Computed values

r2SCAN+U run on CsMn2F6 (cesium manganese fluoride) [Fd-3m] finished: maximum atomic magnetic moment μ_max = 3.87 Bohr magnetons, saturation magnetisation μ_0M_s = 0.71 T, magnitude of the spin polarization at the Fermi level = 100 %, energy of the lowest non-ferromagnetic order relative to the ferromagnetic state = 18 meV per magnetic atom
PBE run on FeBe2 intermetallic [Fd-3m] finished: maximum atomic magnetic moment μ_max = 1.86 Bohr magnetons, saturation magnetisation μ_0M_s = 0.77 T, magnitude of the spin polarization at the Fermi level = 15 %, energy of the lowest non-ferromagnetic order relative to the ferromagnetic state = 62 meV per magnetic atom; vs experiment: FeBe2 (P63/mmc): saturation moment per atom 0.65 μB (magnetization)
r2SCAN+rVV10 run on Sr2CuFeO4 [P4/mmm] finished: maximum atomic magnetic moment μ_max = 3.71 Bohr magnetons, saturation magnetisation μ_0M_s = 0.00 T, energy of the lowest non-ferromagnetic order relative to the ferromagnetic state = -163 meV per magnetic atom
r2SCAN run on Ba2FeSbO6 [R-3m] finished: maximum atomic magnetic moment μ_max = 3.94 Bohr magnetons, saturation magnetisation μ_0M_s = 0.00 T, energy of the lowest non-ferromagnetic order relative to the ferromagnetic state = -26 meV per magnetic atom
r2SCAN run on Li3MnFe4O8 (lithium manganese iron oxide) [P-42m] finished: maximum atomic magnetic moment μ_max = 3.95 Bohr magnetons, saturation magnetisation μ_0M_s = 0.04 T, magnitude of the spin polarization at the Fermi level = 18 %, energy of the lowest non-ferromagnetic order relative to the ferromagnetic state = -92 meV per magnetic atom
PBE run on Mn4Pt5Ga intermetallic [Amm2] finished: maximum atomic magnetic moment μ_max = 3.53 Bohr magnetons, saturation magnetisation μ_0M_s = 0.00 T, magnitude of the spin polarization at the Fermi level = 0.0 %, energy of the lowest non-ferromagnetic order relative to the ferromagnetic state = -212 meV per magnetic atom
r2SCAN+U run on manganese selenite [Ima2] finished: maximum atomic magnetic moment μ_max = 4.14 Bohr magnetons, saturation magnetisation μ_0M_s = 0.00 T, energy of the lowest non-ferromagnetic order relative to the ferromagnetic state = -4.7 meV per magnetic atom; vs experiment: MnSeO3 (perovskite, Pnma): ordered moment 4.64 μB (for Mn, 2.6 K, neutron powder diffraction)
r2SCAN+rVV10 run on iron oxyfluoride [Pca21] finished: maximum atomic magnetic moment μ_max = 3.66 Bohr magnetons, saturation magnetisation μ_0M_s = 0.00 T, energy of the lowest non-ferromagnetic order relative to the ferromagnetic state = -365 meV per magnetic atom; vs experiment: FeOF (tetragonal, P42/mnm): ordered moment 4.8 μB (for Fe, neutron diffraction)
PBE run on VNi8 intermetallic [I4/mmm] finished: maximum atomic magnetic moment μ_max = 0.29 Bohr magnetons, saturation magnetisation μ_0M_s = 0.19 T, magnitude of the spin polarization at the Fermi level = 48 %
r2SCAN+U run on Li2Fe2WO8 (lithium iron tungsten oxide) [P1] finished: maximum atomic magnetic moment μ_max = 3.90 Bohr magnetons, saturation magnetisation μ_0M_s = 0.00 T, energy of the lowest non-ferromagnetic order relative to the ferromagnetic state = -40 meV per magnetic atom
r2SCAN run on MnHfN2 [P2/c] finished: maximum atomic magnetic moment μ_max = 4.08 Bohr magnetons, saturation magnetisation μ_0M_s = 0.00 T, energy of the lowest non-ferromagnetic order relative to the ferromagnetic state = -87 meV per magnetic atom
r2SCAN run on CuInF6 (copper indium fluoride) [P312] finished: maximum atomic magnetic moment μ_max = 1.24 Bohr magnetons, saturation magnetisation μ_0M_s = 0.00 T, energy of the lowest non-ferromagnetic order relative to the ferromagnetic state = -5 meV per magnetic atom
r2SCAN run on UCr2Si2 (uranium chromium silicide) [I4/mmm] finished: maximum atomic magnetic moment μ_max = 2.79 Bohr magnetons, magnitude of the spin polarization at the Fermi level = 76 %, energy of the lowest non-ferromagnetic order relative to the ferromagnetic state = -198 meV per magnetic atom
r2SCAN+rVV10 run on Ag2BiF7 [C2/c] finished: maximum atomic magnetic moment μ_max = 0.52 Bohr magnetons, saturation magnetisation μ_0M_s = 0.00 T, energy of the lowest non-ferromagnetic order relative to the ferromagnetic state = -35.2 meV per magnetic atom
r2SCAN+rVV10 run on UMnPO [P4/nmm] finished: maximum atomic magnetic moment μ_max = 3.21 Bohr magnetons, saturation magnetisation μ_0M_s = 0.00 T, magnitude of the spin polarization at the Fermi level = 0.0 %, energy of the lowest non-ferromagnetic order relative to the ferromagnetic state = -156 meV per magnetic atom
r2SCAN run on NaPrMn2O6 [I4/mmm] (remark: 4f moments left out) finished: maximum atomic magnetic moment μ_max = 2.38 Bohr magnetons, saturation magnetisation μ_0M_s = 0.00 T, energy of the lowest non-ferromagnetic order relative to the ferromagnetic state = -66.9 meV per magnetic atom
PBE run on GdNi intermetallic [Cmcm] finished: maximum atomic magnetic moment μ_max = 6.98 Bohr magnetons, saturation magnetisation μ_0M_s = 0.00 T, magnitude of the spin polarization at the Fermi level = 0.0 %, energy of the lowest non-ferromagnetic order relative to the ferromagnetic state = -4 meV per magnetic atom; vs experiment: saturation moment per atom 3.7 μB (bulk magnetization)
r2SCAN run on manganese(III) oxide [Immm] finished: maximum atomic magnetic moment μ_max = 3.45 Bohr magnetons, saturation magnetisation μ_0M_s = 1.76 T, magnitude of the spin polarization at the Fermi level = 100 %, energy of the lowest non-ferromagnetic order relative to the ferromagnetic state = 3 meV per magnetic atom; vs experiment: Mn2O3 (Pbca): ordered moment 3.1 μB (for Mn, 2 K, neutron powder diffraction)
r2SCAN run on MnH2 [P42/mnm] finished: maximum atomic magnetic moment μ_max = 2.74 Bohr magnetons, saturation magnetisation μ_0M_s = 1.74 T, magnitude of the spin polarization at the Fermi level = 65 %, energy of the lowest non-ferromagnetic order relative to the ferromagnetic state = 14 meV per magnetic atom
r2SCAN+rVV10 run on Co2ZrSe2I4 [P-3m1] finished: maximum atomic magnetic moment μ_max = 2.50 Bohr magnetons, saturation magnetisation μ_0M_s = 0.00 T
r2SCAN run on GdHfIr2 intermetallic [Fm-3m] finished: maximum atomic magnetic moment μ_max = 7.04 Bohr magnetons, saturation magnetisation μ_0M_s = 1.07 T, magnitude of the spin polarization at the Fermi level = 22 %, energy of the lowest non-ferromagnetic order relative to the ferromagnetic state = 9 meV per magnetic atom
r2SCAN+rVV10 run on 2H-tantalum ditelluride finished: maximum atomic magnetic moment μ_max = 0.40 Bohr magnetons, magnitude of the spin polarization at the Fermi level = 16 %
r2SCAN+U run on TlCuTiF7 (thallium copper titanium fluoride) [P-1] finished: maximum atomic magnetic moment μ_max = 0.71 Bohr magnetons, saturation magnetisation μ_0M_s = 0.00 T, energy of the lowest non-ferromagnetic order relative to the ferromagnetic state = -132 meV per magnetic atom
r2SCAN+U run on CsFeF3 (cesium iron fluoride) [C2/c] finished: maximum atomic magnetic moment μ_max = 3.46 Bohr magnetons, saturation magnetisation μ_0M_s = 0.19 T, energy of the lowest non-ferromagnetic order relative to the ferromagnetic state = -18 meV per magnetic atom; vs experiment: CsFeF3 (6H hexagonal perovskite, P63/mmc): saturation moment per atom 0.262 μB (4.2 K)
PBE run on VCrPt6 intermetallic [Fm-3m] finished: maximum atomic magnetic moment μ_max = 2.84 Bohr magnetons, saturation magnetisation μ_0M_s = 0.38 T, magnitude of the spin polarization at the Fermi level = 65 %, energy of the lowest non-ferromagnetic order relative to the ferromagnetic state = 31 meV per magnetic atom
r2SCAN run on Ba2CrOsO6 (barium chromium osmium oxide) [P-6m2] finished: maximum atomic magnetic moment μ_max = 2.17 Bohr magnetons, saturation magnetisation μ_0M_s = 0.00 T
PBE run on GdRh2Si2 (gadolinium rhodium silicide) [I4/mmm] finished: maximum atomic magnetic moment μ_max = 7.02 Bohr magnetons, saturation magnetisation μ_0M_s = 0.00 T, magnitude of the spin polarization at the Fermi level = 0.0 %, energy of the lowest non-ferromagnetic order relative to the ferromagnetic state = -20 meV per magnetic atom
PBE run on UMgRu2 intermetallic [Fm-3m] finished: maximum atomic magnetic moment μ_max = 1.24 Bohr magnetons, saturation magnetisation μ_0M_s = 0.20 T, magnitude of the spin polarization at the Fermi level = 69 %, energy of the lowest non-ferromagnetic order relative to the ferromagnetic state = 33.4 meV per magnetic atom
r2SCAN+rVV10 run on MgCr2Te4 [Fd-3m] finished: maximum atomic magnetic moment μ_max = 3.17 Bohr magnetons, saturation magnetisation μ_0M_s = 0.36 T
r2SCAN run on Co13Ge3 (cobalt germanide) [Pm-3m] finished: maximum atomic magnetic moment μ_max = 2.15 Bohr magnetons, saturation magnetisation μ_0M_s = 1.40 T, magnitude of the spin polarization at the Fermi level = 49 %, energy of the lowest non-ferromagnetic order relative to the ferromagnetic state = 43 meV per magnetic atom
r2SCAN run on CaVO2 (calcium vanadium oxide) [Fd-3m] finished: maximum atomic magnetic moment μ_max = 2.13 Bohr magnetons, saturation magnetisation μ_0M_s = 0.00 T, energy of the lowest non-ferromagnetic order relative to the ferromagnetic state = -202 meV per magnetic atom
r2SCAN+rVV10 run on Co4I3Br9 [P1] (remark: the magnetic order is undecided) finished: maximum atomic magnetic moment μ_max = 2.58 Bohr magnetons, saturation magnetisation μ_0M_s = 0.30 T, energy of the lowest non-ferromagnetic order relative to the ferromagnetic state = -1 meV per magnetic atom